DFT results

optB86b-vdW predicts that ZnSe (zinc(II) selenide) has a K$_{0}$ of 61 GPa. Experiment gives it a bulk modulus of 62.4 GPa (zincblende).
r²SCANh gives spinel cadmium chromium selenide a K$_{0}$ of 75 GPa. As measured, it has a bulk modulus of 81 GPa (powder, 300 K, synchrotron XRD in helium).
r²SCAN+D3 predicts that Be3Mn4Si3O12S (space group P-43n) (remark: D3 may have made this false) has a K$_{0}$ of 125 GPa. Experiment gives Be3Mn4Si3O12S (P-43n) a bulk modulus of 111 GPa (helvite, single crystal, single-crystal compression).
PBEsol, Reuss's bound at 300 K, on the crystal relaxed again in that predicts that magnetite (Fe3O4) (space group Fd-3m) has a K$_{0}$ of 176 GPa. In the lab, it shows a bulk modulus of 187 GPa (magnetite, spinel, 298 K, isothermal, K' fixed at 4, high-pressure X-ray diffraction).